Computed values

monoclinic MgCd2Hg2Te5 (C2/m), under 2 GPa
functional: r2SCAN
calculated band gap: 0.0 eV

orthorhombic Y2CrTeO8 (Cmmm)
functional: PET-OMat-S (machine-learned potential)
lowest optical phonon at the zone centre (negative if imaginary): 57.99 cm⁻¹

monoclinic CI3F3Si (C2/m)
functional: r2SCAN+D3(BJ)
volume: 29 Å³/atom

triclinic Ga6AlBN4As4 (P1), (001) biaxial strain, ε = +1.5%
functional: PBEsol
volume: 16 Å³/atom

monoclinic LaIn2BiSe4 (P2/m), (010) plane strained biaxially by +2.4%, remaining dimensions unchanged
functional: PBE0
onset of strong absorption (10 per μm): 2.360 eV
reflectance at 589 nm: 35.01 %
refractive index at 589 nm: 3.895
extinction coefficient at 589 nm: 0.117
refractive index at 193 nm: 1.104
extinction coefficient at 193 nm: 2.272

cubic PbHfO3 (Pm-3m)
functional: PBEsol
calculated band gap: 2.4 eV
lab value: PbHfO3 (perovskite, Pbam): band gap = 3.4 eV (optical measurement)

triclinic C8H6N2O2S4 (P-1)
functional: rVV10
volume: 12 Å³/atom
lab value: volume = 12.81 Å³/atom (298 K, diffraction)

monoclinic C3H5AuClN (P21/m), under 2 GPa
functional: r2SCANh
calculated band gap: 4.0 eV